{"formula": "CaCdF4", "sg": "R-3m", "case": "neutral Cd-on-Ca antisite, 24-atom cell", "xc": "DFT-PBEsol", "calculated maximum bandgap in the neighbourhood of the Fermi energy [eV]": 3.856, "calculated HOMO-LUMO gap [eV]": 3.856}
{"formula": "InTe (indium(II) telluride)", "sg": "R3m", "xc": "r²SCAN+D3(BJ)", "calculated band-gap energy [eV]": 0.5, "measured": "InTe (tetragonal TlSe-type, I4/mcm): band gap = 0.4 eV (77 K, scanning tunnelling spectroscopy)"}
{"formula": "Sn3GeO8", "sg": "Cmmm", "xc": "MACE-MPA-0 (machine-learned potential)", "average volume per atom [A^3/atom]": 12}
{"formula": "Zr4CN3", "sg": "P4/mmm", "case": "neutral Zr vacancy (site 2 of 3), under +2.4% of biaxial strain in the (001) plane, 32-atom cell, from the pure elements", "xc": "DFT-PBEsol", "remark": "doubtful", "formation energy E_f [eV]": 5.2}
{"formula": "NiIrSi2", "sg": "Pmn21", "case": "Cu atom occupying an Ir lattice site, 25% Cu", "xc": "DFT-PBEsol", "density of states N(E) averaged over approximately EF ± 0.4 eV [states/eV per atom]": 0.245}
{"formula": "InAl2", "sg": "P-3m1", "case": "(10-10) face, 13.3 Å film", "xc": "DFT-PBE", "γ_surf [J m⁻²]": 0.3}
{"formula": "ZrV3", "sg": "Fm-3m", "xc": "DFT-PBE", "heat of formation [eV/atom]": 0.2}
{"formula": "cubic double perovskite barium yttrium tantalate", "case": "(110) face, 12.0 Å film", "xc": "DFT-PBE", "average nearest-neighbor distance ⟨dNN⟩ [Å]": 2.168, "distance between the top and bottom atomic planes of the slab [Å]": 11.41, "shortest interatomic contact [Å]": 1.867}
{"formula": "TiPtSi", "sg": "Pnma", "case": "(010) face, 5.7 Å film", "xc": "r²SCAN+SOC", "remark": "doubtful: it includes the strain energy of another functional's geometry", "γ_surf [J m⁻²]": 2.4}
{"formula": "epsilon-Ag3Sn", "sg": "Pmmn", "case": "(100) face, 12.2 Å film", "xc": "DFT-PBE", "average nearest-neighbor distance ⟨dNN⟩ [Å]": 2.982, "distance between the top and bottom atomic planes of the slab [Å]": 10.04, "shortest interatomic contact [Å]": 2.956}
{"formula": "HfNbCN", "sg": "P-6m2", "case": "(11-20) surface, 3.7 Å film", "xc": "DFT-PBEsol", "remark": "doubtful", "density of states N(E) averaged over approximately EF ± 0.2 eV [states/eV per atom]": 0.309}
{"formula": "B-Ta2O5", "sg": "C2/c", "xc": "DFT-PBEsol", "harmonic average of the effective mass of holes over crystal directions [m_0]": 3.875}
{"formula": "SnGe2Si21", "sg": "Cmm2", "xc": "DFT-PBE", "calculated band-gap energy [eV]": 0.2}
{"formula": "zinc blende SiGe", "case": "(110) face, 13.8 Å film, hydrogen-capped", "xc": "DFT-PBEsol", "VBM depth below vacuum [eV]": 4.4}
{"formula": "TaW3", "sg": "R-3m", "xc": "PET-OMAD-S (machine-learned potential)", "VRH shear modulus G [GPa]": 98.95, "polycrystalline Young's modulus (Hill) [GPa]": 263.9, "second-order elastic constant C11 [GPa]": 398.9, "second-order elastic constant C12 [GPa]": 199.2, "second-order elastic constant C13 [GPa]": 197.0, "second-order elastic constant C33 [GPa]": 394.2}
{"formula": "HfZrO4 (hafnium zirconate)", "case": "(010)-cut slab, about 10 Å thick (on the ordered crystal's own axes), with Se for the outermost O", "xc": "HSE06@PBE", "calculated min. direct gap [eV]": 3.435}